compound & space group & case & theory & mean atomic volume [A^3/atom] & measured \\
\hline
alpha-MgCl2 & R-3m & - & PET-MAD-S 1.6+D3(BJ) (machine-learned potential) & 22.1 & volume 21.88 Å³/atom (diffraction) \\
post-perovskite magnesium metagermanate & - & - & PBEsol & 9.2 & MgGeO3 (C2/c): volume 10.88 Å³/atom (293 K, diffraction) \\
CdZn$_{3}$O$_{4}$ & No. 115 & ε_[001] = +1%, uniaxial & HSE06 & 12.9 & - \\
Pb2HfZrO6 & P1 & at 6 GPa & HISS & 13.7 & - \\
Mo$_{3}$AlGa$_{2}$Sb$_{3}$ & No. 42 & (100)-plane biaxial strain: -1.6% & PBEsol & 16.5 & - \\
AuCu2PSe4 & I-42m & - & vdW-DF-cx & 21.9 & - \\
AgCuAsO$_{4}$ & No. 82 & - & PBEsol & 13.2 & - \\
wurtzite aluminum phosphide & - & - & AM05 & 20.6 & - \\
TiSTe & No. 187 & pressurized to 1.5 GPa & r²SCAN+D3(BJ) & 22.0 & - \\
RbVCl$_{6}$ & No. 12 & - & LDA & 25.2 & - \\
Cs$_{3}$Li$_{2}$I$_{5}$ & No. 44 & - & PET-OMAD-S (machine-learned potential) & 39.8 & - \\
Ca2Cu4Te3Se & Cm & at 1.5 GPa & SevenNet-l3i5 (machine-learned potential) & 22.6 & - \\
In$_{2}$Al$_{2}$PAs$_{3}$ & No. 115 & (110)-plane biaxial strain: +2% & r2SCAN & 25.4 & - \\
YZrP$_{2}$ & No. 166 & - & r²SCAN+SOC & 20.4 & - \\
C15 RbBi$_{2}$ & - & - & LDA & 35.3 & - \\
V$_{2}$Pt$_{3}$Zn & No. 123 & ε_[001] = +1.5%, uniaxial & LDA & 13.6 & - \\
Hf$_{4}$AuZn & No. 65 & - & MACE-MPA-0 (machine-learned potential) & 20.0 & - \\
zircon-type scandium vanadate & - & - & WC & 11.6 & volume 11.72 Å³/atom (diffraction) \\
GaAlBAs$_{3}$ & No. 156 & (0001)-plane biaxial strain: -1.5% & SevenNet-0 (machine-learned potential) & 19.6 & - \\
cubic antiperovskite Ca$_{3}$NBi & - & pressurized to 0.5 GPa & PET-OMAD-S (machine-learned potential) & 22.5 & Ca3NBi (Pm-3m) at ambient pressure: volume 23.36 Å³/atom (diffraction) \\
Co$_{2}$B (dicobalt boride) & No. 140 & - & SevenNet-0 (machine-learned potential) & 8.7 & volume 8.85 Å³/atom (diffraction) \\
VPdSi & No. 194 & - & r2SCAN & 14.1 & - \\
inverse perovskite La$_{3}$InO & - & ε_[110] = +0.75%, uniaxial & HSE06 & 26.3 & - \\
BaMgTeSe & No. 6 & - & r²SCAN+D4 & 31.0 & - \\